First-principles data

BEEF-vdW predicts that cubic SrCl2 has a cell parameter a of 7.100 angstrom. Experimentally, it has a = 6.99 Å (CaF2 type).
PBE predicts that Bi4GeTe7 (P-3m1) has a cell parameter a of 4.411 angstrom and a unit cell dimension c of 24.998 angstrom. When it is measured, a = 4.348, c = 23.92 Å.
BEEF-vdW gives perovskite NdGaO3 a cell parameter a of 5.637 angstrom, a b-axis lattice constant of 7.831 angstrom and a unit cell dimension c of 5.490 angstrom. As measured, NdGaO3 (Pnma) has a = 3.851 Å (perovskite, pseudocubic one-formula cell, on the paper's own axes).
revPBE+D3 predicts that CsB3O5 (P212121, no. 19) has a cell parameter a of 6.431 angstrom, a b-axis lattice constant of 8.613 angstrom and a unit cell dimension c of 9.098 angstrom. In experiments on it, a = 6.213, b = 8.521, c = 9.17 Å (diffraction, on the paper's own axes).
r²SCAN+rVV10 gives CdCl2-type CoCl2 a cell parameter a of 3.525 angstrom and a unit cell dimension c of 17.125 angstrom. When CoCl2 (R-3m) is measured, a = 3.544 Å (CdCl2 type).
vdW-DF3-opt2 gives pyrite-type RhSe2 a cell parameter a of 6.049 angstrom. In experiments on RhSe2 (Pa-3), a = 6.002 Å (pyrite).
rVV10 predicts that Tl6SeI4 (P4/mnc, no. 128) has a cell parameter a of 9.260 angstrom and a unit cell dimension c of 9.781 angstrom. Experiment gives it a = 9.18, c = 9.68 Å.
HSE06+D3 predicts that perite (PbBiO2Cl) has a cell parameter a of 5.579 angstrom, a b-axis lattice constant of 12.162 angstrom and a unit cell dimension c of 5.526 angstrom. As measured, it has a = 5.627, b = 12.425, c = 5.575 Å (diffraction, on the paper's own axes).
r²SCAN+rVV10 gives ferrite (Fe) a cell parameter a of 2.857 angstrom. Measurements on it find a = 2.866 Å (bcc).
r²SCAN+rVV10 predicts that ScOs2 (P63/mmc) has a cell parameter a of 5.172 angstrom and a unit cell dimension c of 8.489 angstrom. In experiments on ScOs2 (P63/mmc), a = 5.179, c = 8.484 Å (hexagonal Laves C14, MgZn2-type, 300 K, powder XRD).
r²SCANh predicts that Cs2AgF4 (Cmce) has a cell parameter a of 14.251 angstrom, a b-axis lattice constant of 6.461 angstrom and a unit cell dimension c of 6.461 angstrom.
BEEF-vdW predicts that La3Se4 (I-43d, no. 220) has a cell parameter a of 9.165 angstrom. As measured, it has a = 9.06 Å (diffraction).
PBE gives BaLa2In2Se7 (Pbam) a cell parameter a of 12.274 angstrom, a b-axis lattice constant of 13.087 angstrom and a unit cell dimension c of 4.238 angstrom.
PBE predicts that wolframite-type MgMoO4 has a cell parameter a of 4.740 angstrom, a b-axis lattice constant of 5.775 angstrom, a unit cell dimension c of 4.929 angstrom and an interaxial angle β of 90.12 degrees.
PBE+D3 predicts that delafossite CuFeO2 (R-3m, no. 166) has a cell parameter a of 3.024 angstrom and a unit cell dimension c of 17.161 angstrom. In experiments on it, a = 3.036, c = 17.162 Å (3-layer polytype, powder, XRD).
r²SCANh gives BaGd2ZnO5 (Pnma, no. 62) a cell parameter a of 12.455 angstrom, a b-axis lattice constant of 5.759 angstrom and a unit cell dimension c of 7.145 angstrom. In experiments on it, a = 12.497, b = 5.776, c = 7.16 Å (diffraction, on the paper's own axes).
BLYP gives MnGeP2 (I-42d) a cell parameter a of 5.635 angstrom and a unit cell dimension c of 10.869 angstrom.
SCAN gives Ba2In2Se5 (Pbca) a cell parameter a of 12.349 angstrom, a b-axis lattice constant of 13.762 angstrom and a unit cell dimension c of 13.307 angstrom. Measurements on it find a = 12.225, b = 13.657, c = 13.182 Å (diffraction, on the paper's own axes).
BLYP predicts that EuMg2Sb2 (P-3m1) has a cell parameter a of 4.782 angstrom and a unit cell dimension c of 7.880 angstrom. In experiments on it, a = 4.686, c = 7.723 Å (trigonal CaAl2Si2-type, 300 K, powder XRD).
BEEF-vdW gives Ni2ZrAl (Fm-3m, no. 225) a cell parameter a of 6.149 angstrom. Experimentally, Ni2ZrAl (Fm-3m) has a = 6.123 Å (Cu2MnAl type).
vdW-DF2 predicts that α-K2Hg3Sn2S8 has a cell parameter a of 20.258 angstrom, a b-axis lattice constant of 10.206 angstrom and a unit cell dimension c of 8.874 angstrom. As measured, K2Hg3Sn2S8 (Aea2) has a = 19.563, b = 9.853, c = 8.467 Å (single crystal, single-crystal X-ray diffraction, on the paper's own axes).
r²SCANh gives tetragonal PbTiO3 a cell parameter a of 3.831 angstrom and a unit cell dimension c of 4.491 angstrom. In experiments on PbTiO3 (P4mm), a = 3.89, c = 4.13 Å (tetragonal perovskite, 300 K, diffraction).
HSEsol gives Tl6SI4 (P4/mnc, no. 128) a cell parameter a of 9.113 angstrom and a unit cell dimension c of 9.686 angstrom. As measured, it has a = 9.176, c = 9.588 Å (293 K, diffraction).
optB86b-vdW gives Hf2SnC MAX phase a cell parameter a of 3.328 angstrom and a unit cell dimension c of 14.358 angstrom. In the lab, Hf2SnC (P63/mmc) shows a = 3.32, c = 14.388 Å.
r²SCAN+rVV10 predicts that delta-TiH2 has a cell parameter a of 4.396 angstrom. Experimentally, TiH2 (Fm-3m) has a = 4.465 Å (diffraction).
rVV10 gives Pb4Ga4GeS12 (P-421c) a cell parameter a of 12.882 angstrom and a unit cell dimension c of 6.141 angstrom. In experiments on it, a = 12.673, c = 6.128 Å (tetragonal).
r²SCANh predicts that BiO(IO3) (Pca21) has a cell parameter a of 5.651 angstrom, a b-axis lattice constant of 11.117 angstrom and a unit cell dimension c of 5.732 angstrom. As measured, it has a = 5.658, b = 11.039, c = 5.748 Å (296 K, diffraction, on the paper's own axes).
BLYP predicts that A15 Cr3Ga (Pm-3n, no. 223) has a cell parameter a of 4.648 angstrom. Experimentally, Cr3Ga (Pm-3n) has a = 4.645 Å (Cr3Si type).
r²SCAN predicts that Li2TiGeO5 (P4/nmm) has a cell parameter a of 6.603 angstrom and a unit cell dimension c of 4.432 angstrom. Experiment gives it a = 6.611, c = 4.437 Å (X-ray powder diffraction).
PBE+D3 gives hexagonal Laves phase HfAl2 a cell parameter a of 5.200 angstrom and a unit cell dimension c of 8.602 angstrom. As measured, HfAl2 (P63/mmc) has a = 5.241, c = 8.674 Å (powder X-ray diffraction).
r²SCAN+D4 predicts that bromellite (BeO) has a cell parameter a of 2.683 angstrom and a unit cell dimension c of 4.358 angstrom. In experiments on it, a = 2.69, c = 4.34 Å (bromellite, wurtzite type).
MS2 gives L12 FeNi3 a cell parameter a of 3.500 angstrom. In the lab, it shows a = 3.54 Å (L1_2).